r2SCAN run on TiSeS4 (space group P2/m), -1.2% biaxial strain in the (100) plane finished: median optical transition energy = 2.387 eV
r2SCAN run on Ca2PtNi3 (space group R-3m) finished: bulk modulus B0 = 115 GPa
vdW-DF2 run on MgAg2SnSe4 (space group I-42m), +1.5% biaxial strain in the (110) plane finished: strain energy = 2.506 meV per atom, average in-plane normal stress (+ tensile, − compressive) = 0.898 GPa
LDA run on YCoIn5 (space group P4/mmm), +2.4% uniaxial strain along [001] finished: electronic density of states near the Fermi level (within about 0.2 eV) = 0.356 states/eV per atom, strain energy = 4.184 meV per atom, uniaxial normal stress (compression negative) = 2.660 GPa
r2SCAN run on alpha-V3S finished: average volume per atom = 12.5 Å³ per atom; vs observed: volume = 12.86 Å³/atom (diffraction)
GAM run on V2Pt6B (space group Fm-3m) finished: electronic density of states near the Fermi level (within about 0.2 eV) = 1.125 states/eV per atom, spin polarization around the Fermi energy = 96.19 %, highest spin moment of any atom = 2.229 μ_B
PBEsol run on V2Pd2GeSi (space group Pmc21) finished: electronic density of states near the Fermi level (within about 0.4 eV) = 0.822 states/eV per atom, spin polarization around the Fermi energy = 31.10 %, GH = 75.45 GPa, Hill Young's modulus EH = 199.4 GPa, highest spin moment of any atom = 0.839 μ_B, Poisson's ratio (Voigt–Reuss–Hill average) = 0.321
r2SCAN+D3(BJ) run on Ti2Sn3S6Se4 (space group P3m1) finished: me* = 0.99 m0
HSE06 run on Co3CuNi4 (space group P2/m) finished: net magnetization = 1.11 μB per atom
CHGNet 0.3.0 (machine-learned potential) run on MgMn2NbO6 (space group P1) finished: bulk modulus B0 = 116 GPa
r2SCAN+D4 run on Mg2HgZn2Se5 (space group I-4m2) (remark: doubtful: it includes the strain energy of another functional's geometry) finished: ΔHf = -0.96 eV atom⁻¹
r2SCAN+rVV10 run on Si4H8N2S2 (space group C2/c) finished: unit-cell edge length a = 14.89 Å, lattice constant b = 4.756 Å, c = 12.74 Å, mass per unit volume = 1.601 g/cm³, ⟨dNN⟩ = 1.563 Å, conventional-cell β = 102.3 °
WC run on Sr2LuBiO6 (space group C2/m) (remark: doubtful) finished: hole effective mass (harmonic mean over directions) = 1.427 m0
PBEsol run on LaNi4Pb (space group Cmmm) finished: mass per unit volume = 10.04 g/cm³, ⟨dNN⟩ = 2.541 Å, unit-cell edge length a = 5.126 Å, lattice constant b = 9.062 Å, c = 4.137 Å, mean distance d_avg of the 8 nearest atoms from the Pb site = 2.672 Å
MACE-MPA-0 (machine-learned potential) run on Ge2Si (space group I4/mcm) finished: ΔHf = 0.40 eV atom⁻¹
GFN1-xTB (tight binding) run on Ag8Ga (space group I4/mmm) finished: elastic stiffness c44 = 26.36 GPa, Poisson's ratio (Voigt–Reuss–Hill average) = 0.419, longitudinal sound velocity vl (polycrystalline) = 3.608 km s⁻¹, transverse sound velocity vt of the polycrystalline aggregate = 1.344 km s⁻¹, elastic-constant Debye temperature TD = 171.1 K
PBEsol run on MgZnSe2 (space group I-42d) finished: average volume per atom = 24.2 Å³ per atom
r2SCAN run on In3GaAl3P7 (space group R3m), -2% biaxial strain in the (0001) plane finished: average volume per atom = 21.9 Å³ per atom
SOGGA run on Al2SbBi (space group R-3m) finished: electronic density of states near the Fermi level (within about 0.2 eV) = 0.509 states/eV per atom, avg. Fermi velocity vF = 8.392 10⁵ m/s
PBEsol run on NbIrCo (space group P63/mmc) finished: bulk modulus B0 = 289 GPa
rVV10 run on C4H5N3O5 (space group P-1) finished: min. optical phonon freq. at Γ (imag. as negative) = 68.12 1/cm
PBEsol run on ScN (space group P42/mnm), on the lattice of GaN finished: computed Eg^dir = 1.483 eV; vs observed: unstrained ScN (rock-salt, Fm-3m): smallest direct gap = 2.1 eV
SevenNet-l3i5 (machine-learned potential) run on AgPt (space group P4/mmm) finished: average volume per atom = 16.8 Å³ per atom
r2SCAN run on BaZn2O3 (space group Immm) finished: hole effective mass (harmonic mean over directions) = 0.939 m0, GH = 55.72 GPa, Hill Young's modulus EH = 146.0 GPa, Poisson's ratio (Voigt–Reuss–Hill average) = 0.310, longitudinal sound velocity vl (polycrystalline) = 5.542 km s⁻¹
r2SCAN run on Hf5ZrSe3 (space group R3) finished: bulk modulus B0 = 120 GPa
LDA run on U2Ni2In (space group P4/mbm), +0.8% biaxial strain in the (001) plane finished: electronic density of states near the Fermi level (within about 0.2 eV) = 2.360 states/eV per atom, spin polarization around the Fermi energy = 69.08 %, highest spin moment of any atom = 0.895 μ_B
HISS+SOC run on Pt2ZnPb2 (space group P-3m1) finished: electronic density of states near the Fermi level (within about 0.2 eV) = 0.353 states/eV per atom
HISS run on CaGaAsO (space group P63mc), +2.25% shear strain between [0001] and [1-100] finished: computed Eg^dir = 3.046 eV, hole effective mass (harmonic mean over directions) = 0.240 m0, strain energy = 0.940 meV per atom, τ_shear = 0.705 GPa
HSE06 run on Li2MnZrSe4 (space group P2/m), spins alternating (100) planes finished: net magnetization = 0.00 μB per atom
PBEsol+DMFT run on MnFe9CoPt (space group P4mm) finished: computed Eg = 0.00 eV
r2SCAN run on Ba2CdSeO6 (space group Fm-3m), on the lattice of Ba2MgSeO6 finished: median optical transition energy = 9.687 eV
OFR2 run on TaMo3Se7Te (space group P3m1) (remark: doubtful: it includes the strain energy of another functional's geometry) finished: ΔHf = -0.70 eV atom⁻¹